First-principles data

[DFT (PBE)] trigonal ScBN2 (P3m1, no. 156), under 5 GPa: atomic volume = 10.0 A^3/atom
[PET-OMat-S (machine-learned potential)] rhombohedral Sc2NiFeO6 (scandium nickel iron oxide) (R3, no. 146): atomic volume = 11.0 A^3/atom
[DFT (PBEsol)] cubic TaO2 (tantalum oxide) (Pa-3, no. 205): atomic volume = 10.6 A^3/atom [expt.: TaO2 (I41/a): volume = 11.31 Å³/atom (diffraction)]
[PET-OMat-S (machine-learned potential)] monoclinic Hg3MgGe2Se8 (C2, no. 5), (001) biaxial strain, ε = -0.8%: atomic volume = 27.6 A^3/atom